| formula | symmetry | system | functional | remark | result | measured |
|---|---|---|---|---|---|---|
| SnCSi2O8 | Pm, no. 6 | - | PBEsol | - | formation energy from the elements -1.7 eV per atom | - |
| KGdIr2Se6 | P4/mmm, no. 123 | +2.4% biaxial strain in the (001) plane | PBE | - | cell length a 4.939 angstrom; c 10.07 angstrom; mass density 7.131 g/cc; ⟨dNN⟩ 2.670 angstrom; minimum distance from Se to its nearest neighbors 2.354 angstrom; distance from selenium to the furthest atom in its first coordination sphere 3.493 angstrom | - |
| MgZnSe2 | Cm, no. 8 | -0.8% biaxial strain in the (100) plane | PBEsol | - | mean atomic volume 24 Å³ per atom | - |
| ramsdellite manganese(IV) oxide | Pnma, no. 62 | - | PBE | doubtful | effective mass of electrons 2.31 m₀ | - |
| TaRuNiCo | Pmmm | - | LDA | - | mean atomic volume 12 Å³ per atom | - |
| Ni4GeSi3 | Pm, no. 6 | +0.8% biaxial strain in the (001) plane | PBE | - | density of states within about 0.2 eV of the Fermi energy 0.290 states/eV per atom; E_strain 1.238 meV/atom; ⟨σ∥⟩ (tension positive) 1.980 GPa | - |
| HfPtS2Se2 | - | ultrathin sheet, +3.2% biaxial strain in its plane | LDA | doubtful | E_vac − E_CBM 5.5 eV | - |
| Pt3NiGeSi3 | Pm, no. 6 | at 16 GPa | r2SCAN | - | theoretical energy band gap 0.0 eV | - |
| cubic CsSnBr3 | Pm-3m | - | MACE-MPA-0 (machine-learned potential) | - | GH 9.33 GPa; Hill-averaged Young's modulus 24.02 GPa; c11 41.56 GPa; c12 7.44 GPa; c44 6.08 GPa; νH 0.287 | - |
| SrY2CoO5 | Immm, no. 71 | - | PBEsol | - | bulk modulus 146 GPa | - |
| As2RuFeO6 | R3m, no. 160 | - | r2SCAN | - | magnetization M 0.5 μB/atom | - |
| Si2CGe | P-4m2, no. 115 | -3% uniaxial strain along [100], other dimensions held | PBEsol | - | density of states within about 0.2 eV of the Fermi energy 0.185 states/eV per atom | - |
| CaH2O2 | P-3m1, no. 164 | +1.5% biaxial strain in the (0001) plane, other dimensions held | PBE+D3(BJ) | - | lowest zone-centre optic mode frequency (negative when imaginary) 241.7 1/cm; mean high-frequency relative permittivity 2.706; n_avg (long-wavelength limit, mean over directions) 1.645; birefringence n∥ − n⊥ relative to the optic axis -0.074 | unstrained CaH2O2 (P-3m1): refractive index 1.574 (at 589 nm); unstrained CaH2O2 (portlandite, P-3m1): size of the birefringence 0.029 (optically negative) |
| GeBi2Te4 | - | ultrathin sheet, -0.5% uniaxial strain in its plane, at right angles to a shortest lattice vector | HSE06@PBE | doubtful | E_vac − E_CBM 4.1 eV | - |
| GeSb2Se2Te2 | - | ultrathin sheet | r2SCAN | doubtful | E_vac − E_CBM 3.9 eV | - |
| W4SSe6Te | Cm, no. 8 | - | rev-vdW-DF2 | - | formation energy from the elements -0.5 eV per atom | - |
| TaSi3C2Ge2 | Pm, no. 6 | - | SevenNet-l3i5 (machine-learned potential) | - | GH 38.48 GPa; Hill-averaged Young's modulus 104.5 GPa; νH 0.358; longitudinal sound velocity vl (polycrystalline) 5.506 km/s; transverse sound velocity vt of the polycrystalline aggregate 2.587 km/s; Debye temperature from elastic wave velocities 346.3 K | - |
| Ta2NbN3 | Cm | +1% biaxial strain in the (001) plane | SevenNet-0 (machine-learned potential) | - | E_strain 3.555 meV/atom; ⟨σ∥⟩ (tension positive) 5.063 GPa | - |
| LiSbSe2 | R-3m | - | PBEsol | - | hole conductivity effective mass (directional harmonic mean) 0.693 m₀; GH 26.54 GPa; Hill-averaged Young's modulus 66.12 GPa; c11 90.39 GPa; c12 26.94 GPa | - |
| h-boron nitride | P63/mmc, no. 194 | -0.8% uniaxial strain along [1-100] | LDA | - | effective mass of electrons 0.51 m₀ | - |
| Ba2YGaS5 | Cmc21, no. 36 | -1.5% biaxial strain in the (010) plane, other dimensions held | HSE06 | - | theoretical direct band gap 2.790 eV | - |
| Ca5Ga2As6 | Pbam, no. 55 | at 0.5 GPa | r2SCAN | - | mean atomic volume 24 Å³ per atom | Ca5Ga2As6 (Pbam) at ambient pressure: volume 23.90 Å³/atom (diffraction) |
| SnGeO2 | P4mm, no. 99 | - | PBE | - | effective mass of electrons 0.28 m₀ | - |
| TiTaGe2Si2 | F222 | +3% shear strain between [010] and [001] | PET-OMat-S (machine-learned potential) | - | E_strain 3.749 meV/atom; shear stress σs 2.582 GPa | - |
| diindium trioxide | Fdd2, no. 43 | - | PBE+D3(BJ) | - | bulk modulus 133 GPa | In2O3 (Ia-3): bulk modulus 184 GPa (powder, synchrotron XRD in diamond anvil cell at room temperature) |
| ditantalum pentoxide | Cmmm, no. 65 | +1.5% uniaxial strain along [100] | r2SCAN | - | theoretical energy band gap 2.5 eV | unstrained Ta2O5 (Amm2): band gap 4.0 eV (powder, diffuse reflectance) |
| indium(II) telluride | P63/mmc, no. 194 | - | MACE-MPA-0+D3(BJ) (machine-learned potential) | - | c44 8.59 GPa; νH 0.279 | - |
| Ti2ZrCN2 | P3m1, no. 156 | +1% uniaxial strain along [1-100] | r2SCAN | - | mean atomic volume 11 Å³ per atom | - |
| BiSbS3 | - | ultrathin sheet, +0.75% uniaxial strain in its plane, at right angles to a shortest lattice vector | PBEsol | doubtful | ionisation energy 6.0 eV | - |
| 1T-stannic sulfide | - | +1.8% shear strain between [1-100] and [0001] | vdW-DF-cx | - | lowest zone-centre optic mode frequency (negative when imaginary) 195.3 1/cm | - |
| Y2TaSbO8 | Cm, no. 8 | - | PBE | - | hole conductivity effective mass (directional harmonic mean) 2.278 m₀ | - |
| NaLaZr2O6 | I-42m, no. 121 | - | PBEsol | - | formation energy from the elements -3.3 eV per atom | - |